{"formula": "trigonal LaGa2Si2", "sg": "P-3m1", "xc": "r²SCAN", "formation energy [eV per atom]": -0.4}
{"formula": "orthorhombic Li3Sc3Ag3Al2Ga", "sg": "Imm2", "case": "+1% biaxial strain in the (001) plane, other dimensions held", "xc": "r²SCAN", "average distance from each atom to its closest neighbor [Å]": 2.788, "smallest first-neighbour distance of gallium [Å]": 2.783, "longest Ga bond length in the first coordination shell [Å]": 2.836}
{"formula": "tetragonal ordered Zr2Sn0.75Ge0.25", "sg": "P422", "xc": "PBEsol", "remark": "without LO-TO splitting", "highest optical phonon frequency at Γ [cm^-1]": 261}
{"formula": "tetragonal ordered Rb2S0.5Se0.5", "sg": "P4/mmm", "case": "+1% biaxial strain in the (001) plane, other dimensions held", "xc": "r²SCAN", "lowest zone-centre optic mode frequency (negative when imaginary) [cm^-1]": 47.15, "mean clamped-ion dielectric constant": 3.033, "mean long-wavelength refractive index": 1.742, "Δn (ne − no)": 0.000}
{"formula": "rhombohedral GdAlO3", "sg": "R-3c", "xc": "MACE-MPA-0 (machine-learned potential)", "lowest zone-centre optic mode frequency (negative when imaginary) [cm^-1]": 49.35}
{"formula": "tetragonal TiVC", "sg": "P4/nmm", "case": "on the lattice of TiVN", "xc": "HSE06", "near-Fermi-level density of states (DOS, window half-width ≈ 0.2 eV) [states/eV per atom]": 0.465}
{"formula": "cubic ZrNbMoCu", "sg": "F-43m", "xc": "r²SCAN", "electron-phonon coupling strength λ": 0.602, "electron mean free path λ (300 K) [nm]": 3.447}
{"formula": "Mg7ZnSi4", "sg": "P-43m", "xc": "SevenNet-0 (machine-learned potential)", "lowest zone-centre optic mode frequency (negative when imaginary) [cm^-1]": 89.08}
{"formula": "TaNi", "sg": "P4/nmm", "xc": "mBEEF", "computed band gap Eg [eV]": 0.0}
{"formula": "monoclinic Cu2CdSiSTe3", "sg": "Cm", "xc": "HSE06", "remark": "doubtful", "me* [m0]": 0.15}
{"formula": "cubic Be2Au", "sg": "Fd-3m", "case": "on the lattice of Be2Cu", "xc": "r²SCAN", "ρ(300 K) [μΩ cm]": 5}
{"formula": "tetragonal SrNi2Si2", "sg": "I4/mmm", "xc": "HSE12s", "near-Fermi-level density of states (DOS, window half-width ≈ 0.2 eV) [states/eV per atom]": 0.454}
{"formula": "Mg2Hg2Se3Te", "sg": "R3m", "xc": "r²SCAN", "atomic volume [Å³ per atom]": 30}
{"formula": "hexagonal SrZn5", "sg": "P6/mmm", "xc": "PBEsol", "atomic volume [Å³ per atom]": 18, "experiment": "SrZn5 (Pnma): volume = 19.59 Å³/atom (diffraction)"}
{"formula": "CaInFeF6", "sg": "P312", "xc": "r²SCAN", "formation energy [eV per atom]": -2.9}
{"formula": "rhombohedral KMg4P3", "sg": "R-3m", "xc": "r²SCAN", "me* [m0]": 0.37}
{"formula": "tetragonal MgRh2NiC", "sg": "P4/mmm", "xc": "HSE06", "lowest zone-centre optic mode frequency (negative when imaginary) [cm^-1]": 125.1}
{"formula": "half-Heusler HfIrAs", "sg": "F-43m", "xc": "HSE12s", "computed band gap Eg [eV]": 0.4}
{"formula": "trigonal Cu4In3GaO8", "sg": "P-3m1", "xc": "PBEsol", "formation energy [eV per atom]": -1.2}
{"formula": "chalcopyrite ZnGeP2", "case": "+3.6% biaxial strain in the (001) plane", "xc": "PBEsol", "computed direct band gap [eV]": 0.848, "experiment": "unstrained ZnGeP2 (chalcopyrite, I-42d): smallest direct gap = 2.37 eV (298 K)"}
{"formula": "ZrIr2Ni", "sg": "P4/mmm", "xc": "PET-OMat-S (machine-learned potential)", "incompressibility [GPa]": 238}
{"formula": "monoclinic CoPdNi4", "sg": "P2/m", "xc": "PET-OMat-S (machine-learned potential)", "atomic volume [Å³ per atom]": 12}
{"formula": "Y2PtNi", "sg": "P4/mmm", "xc": "r2SCAN+rVV10", "atomic volume [Å³ per atom]": 20}
{"formula": "cubic Mg3NiO4", "sg": "Pm-3m", "xc": "r2SCAN+rVV10", "max. atomic spin moment ms [Bohr magnetons]": 1.570}
{"formula": "orthorhombic β-LiAlO2", "xc": "r2SCAN+D3(BJ)", "computed direct band gap [eV]": 6.023}
{"formula": "Ba2SrNa", "sg": "F-43m", "xc": "HISS+SOC", "near-Fermi-level density of states (DOS, window half-width ≈ 0.2 eV) [states/eV per atom]": 1.209}
{"formula": "orthorhombic IrRu", "sg": "Pmma", "xc": "RPA@r2SCAN", "mixing energy relative to Ru and Ir in the P63/mmc structure [meV atom⁻¹]": -101.2}
{"formula": "Tl3VSe4", "sg": "I-43m", "xc": "PET-OMat-S (machine-learned potential)", "atomic volume [Å³ per atom]": 31}
{"formula": "cubic CrCo3", "sg": "Pm-3m", "xc": "rVV10", "near-Fermi-level density of states (DOS, window half-width ≈ 0.2 eV) [states/eV per atom]": 1.575, "average band velocity magnitude at EF [10⁵ m/s]": 1.940}
{"formula": "orthorhombic MgHgZnTe3", "sg": "Pmm2", "xc": "HSE06", "computed direct band gap [eV]": 1.421}
{"formula": "CsRbThSnS4", "sg": "P2/m", "xc": "PBEsol", "remark": "without LO-TO splitting", "highest optical phonon frequency at Γ [cm^-1]": 289}
{"formula": "In2HfCl2Br4", "sg": "C2/m", "xc": "MVS", "computed direct band gap [eV]": 2.981}